SnTiS₄ (Imma, no. 74) was studied in MACE-MPA-0 (machine-learned potential), where its average volume per atom equals 22 Å^3/atom.
An isolated sheet of Hf₂ZrS₆ was studied in DFT-PBEsol, where its E_vac − E_VBM equals 6.3 eV.
Within r2SCAN+D4, a sheet of Bi3SbS2TeSe3 (Cm) (2 layers) (remark: doubtful) is found to have an E_vac − E_VBM of 6.1 eV.
Within DFT (LDA), a (11-20) thin film of Zr (about 8 Å thick) (remark: doubtful) is found to have a WF of 3.4 eV.
A neutral Hf vacancy in C49 HfSi2 (Cmcm) (30-atom cell, Hf-rich) was studied in DFT-PBE (remark: doubtful: it includes the strain energy of another functional's geometry), where its E_form equals 3.1 eV.
Al₆As₃PSb₂ (C2, no. 5) was studied in PET-OMat-S (machine-learned potential), where its Hill-averaged shear modulus GH equals 34.96 GPa, its Hill Young's modulus EH equals 88.31 GPa, its maximum zone-centre phonon frequency ω_max of the modelled cell equals 384.2 cm-1, its energy relative to the composition-weighted average of Al₃As₂Sb and Al₃P₂Sb in their I-4m2 forms equals 1.300 meV atom⁻¹, its VRH Poisson's ratio equals 0.263 and its empirically estimated Vickers hardness equals 5.278 GPa.
Within DFT-r2SCAN, a neutral Ru interstitial in YRu2Si2 (I4/mmm) (25-atom cell) is found to have a D(E) averaged from about 0.4 eV below to about 0.4 eV above EF of 0.465 states/eV per atom.
A neutral Zr-on-Si antisite (site 3 of 3) in ZrSi5C6 (R3) (24-atom cell) was studied in DFT-PBE, where its calculated maximum bandgap in the neighbourhood of the Fermi energy equals 1.187 eV and its calculated energy gap between occupied and unoccupied states equals 1.187 eV.
A neutral tellurium vacancy defect (VTe) (site 5 of 7) in Mo₂W₂SeTe₇ (Pm, no. 6) (24-atom cell, from the pure elements) was studied in rVV10, where its E_form equals 2.5 eV.
Al₃NiRu (I4mm, no. 107) was studied in DFT-PBE, where its D(E) averaged from about 0.2 eV below to about 0.2 eV above EF equals 0.310 states/eV per atom.
Within PET-OMat-S (machine-learned potential), the (100) Hf₂CSi surface (Pmn2₁, no. 31) (9.6 Å film) is found to have an E_surf of 2.1 J/m^2.
The (001) surface of rutile SnO2 (P42/mnm) (4.8 Å film) was studied in PBE+D3, where its E_surf equals 2.1 J/m^2.
Within SCAN, a (111) thin film of Rh (about 11 Å thick) is found to have a WF of 5.2 eV.
Within DFT-PBE, a neutral rhodium vacancy defect (VRh) in RhAl₂ (P4/mmm, no. 123) (24-atom cell, Al-rich) is found to have an E_form of 0.7 eV.
Cu3AgO2 (R-3m) was studied in DFT-PBEsol, where its harmonic mean of the directional hole effective masses equals 0.486 mₑ, its Hill-averaged shear modulus GH equals 10.64 GPa, its Hill Young's modulus EH equals 30.68 GPa, its maximum zone-centre phonon frequency ω_max of the modelled cell equals 626.3 cm-1, its VRH Poisson's ratio equals 0.442 and its longitudinal wave speed cL in a polycrystal equals 3.932 km/s.
Within DFT-r2SCAN, gold substituting for copper (AuCu) in CuTi₂ (I4/mmm, no. 139) (20% Au) is found to have a cell length a of 2.941 Å, a c-axis lattice parameter of 10.85 Å, an average distance from the impurity site to the 12 nearest atoms of 2.825 Å and a relative change in volume per atom of 2.561 %.
Within DFT-PBE, NbTaPN (P1, no. 1) (remark: doubtful: it includes the strain energy of another functional's geometry) is found to have an energy relative to the composition-weighted average of TaNbP₂ and TaNbN₂ in their Imm2 forms of 332.8 meV atom⁻¹.
the (110) ZrInCN surface (P4/mmm, no. 123) (4.6 Å film) was studied in DFT (LDA) (remark: doubtful: it includes the strain energy of another functional's geometry), where its E_surf equals 1.1 J/m^2.
the (11-20) PtNi surface (R-3m, no. 166) (5.4 Å film) was studied in DFT (LDA) (remark: doubtful: it includes the strain energy of another functional's geometry), where its E_surf equals 2.9 J/m^2.
Within DFT-r2SCAN, a neutral hafnium vacancy defect (VHf) in NbTaHfC₃ (Imm2, no. 44) (30-atom cell) is found to have an average outward movement of the atoms coordinating the defect site of 0.046 Å and a displacement d_max of the most displaced host atom of 0.127 Å.
Within DFT-PBEsol, the (100) body-centered tetragonal In surface (5.0 Å film) is found to have a WF of 4.2 eV. In the lab, In (I4/mmm) shows a work function of 4.12 eV.
Within DFT-PBEsol, neutral germanium on the silicon site (GeSi) in Sn₂SiGeC₄ (P-4m2, no. 115) (32-atom cell, from the pure elements) is found to have an E_form of 1.1 eV.
the (010) Mo₃W₂ surface (Fmmm, no. 69) (8.9 Å film) was studied in DFT-PBEsol, where its WF equals 4.8 eV.
AlGaZn₃N₄ (Cc, no. 9) was studied in DFT-PBEsol, where its me* equals 0.23 mₑ.